With PET-OMat-S (machine-learned potential), we obtain for CuAg5 [No. 65] a G_H of 21.97 GPa, a Young's modulus E in the Hill approximation of 61.07 GPa, a ν_VRH of 0.390, a v_L (polycrystal) of 3.507 km s⁻¹, a S-wave velocity of the polycrystalline material of 1.490 km s⁻¹ and a Debye temperature derived from elastic moduli of 195.6 K.
Calculations on Hf2ZrSnS8 [No. 1] (at 1 GPa) with r2SCAN+D3(BJ) yield a lattice parameter a of 6.841 Å, a length of lattice vector b of 7.251 Å, a unit cell dimension c of 11.18 Å, a mass density of 5.185 g/cm³, a mean NN distance of 2.529 Å and a d_min(Zr–first shell) of 2.537 Å.
With HSE12s, we obtain for Cs2ScBr5 [No. 123] a volume of 41.8 Å³ per atom.
Calculations on VNbWRu3 [No. 99] with TPSS yield a density of electronic states g(E) within roughly 0.2 eV on either side of the Fermi level of 0.944 states/eV per atom.
Calculations on Cd2SnCuS4 [No. 44] with LDA yield a density of electronic states g(E) within roughly 0.2 eV on either side of the Fermi level of 0.329 states/eV per atom.
Calculations on CoPd [No. 51] (at 20 GPa) with PBEsol+DMFT yield a largest long-lived d-shell local moment in the paramagnetic state of 1.439 Bohr magnetons, a maximum equal-time d-shell moment of 1.821 Bohr magnetons and a quasiparticle mass enhancement of 3.534.
With optB88-vdW, we obtain for CuHSe [Ama2] a harmonic mean of the directional hole effective masses of 0.259 m_e.
With HSE06, we obtain for Sr3Ga [P4/mmm] a ΔE_f of -0.18 eV atom⁻¹.
Calculations on NbRu2Zn [Fm-3m] with r²SCAN yield a volume of 14.5 Å³ per atom.
With PBEsol, we obtain for alpha-nickel(II) molybdate [No. 12] a computed band gap of 0.93 eV. As measured, NiMoO4 (C2/m) has a band gap of 2.35 eV (monoclinic alpha-NiMoO4, powder, UV-Vis absorption).
With PBEsol, we obtain for CrMnIrNi [No. 47] (remark: not the ground state; doubtful) a ΔE_f of -0.09 eV atom⁻¹.
With r²SCAN, we obtain for Mo5Fe [No. 12] an average distance from the Fe site to its 8 nearest neighbors of 2.698 Å.
With r²SCAN, we obtain for YAsO4 [P21/c] a ΔE_f of -2.43 eV atom⁻¹.
Calculations on AgNiS2 [P63/mmc] with r²SCAN yield a spectral reflectance at 589 nm of 47.81 %, an index of refraction at 589 nm of 3.189, an imaginary part of the refractive index at 589 nm of 2.625, an index of refraction at 193 nm of 1.263 and an imaginary part of the refractive index at 193 nm of 1.094.
Calculations on Ca2SnO4 [Pbam] (+1.5% biaxial strain in the (010) plane) with r²SCAN yield an electron effective mass of 0.38 m_e.
Calculations on Co6HfTaTiSi6 [No. 42] (at 15 GPa) with r²SCAN yield a density of electronic states g(E) within roughly 0.4 eV on either side of the Fermi level of 0.428 states/eV per atom.
Calculations on ordered SnTe0.75Se0.25 [No. 221] with r2SCAN+SOC yield a volume of 31.0 Å³ per atom.
Calculations on Sr3Nb2O8 [No. 166] with HSE06 yield a volume of 15.8 Å³ per atom.
Calculations on ZrSnSe2S2 [No. 81] with PBEsol yield an electron effective mass of 0.66 m_e.
Calculations on magnesium aluminium oxide [No. 64] with LAK yield a computed lowest direct bandgap of 4.614 eV.
Calculations on NbCo2 [No. 194] (-1% uniaxial strain along [0001]) with HISS yield a density of electronic states g(E) within roughly 0.4 eV on either side of the Fermi level of 0.375 states/eV per atom, a spin polarization near the Fermi level of 10.06 % and a maximum spin magnetic moment on a single atom of 2.103 Bohr magnetons.
Calculations on SnGeO3 [No. 11] with SCAN+rVV10 (remark: doubtful: it includes the strain energy of another functional's geometry) yield a ΔE_f of -1.57 eV atom⁻¹.
With r²SCAN, we obtain for ordered CdS0.25Te0.75 [No. 160] a mass density of 5.495 g/cm³, a mean NN distance of 2.727 Å, a lattice parameter a of 4.519 Å, a unit cell dimension c of 44.31 Å and an average distance from the Cd site to its 4 nearest neighbors of 2.772 Å.
Calculations on PdAgSn6 [R-3] with PET-OMat-S (machine-learned potential) yield a bulk modulus K of 52 GPa.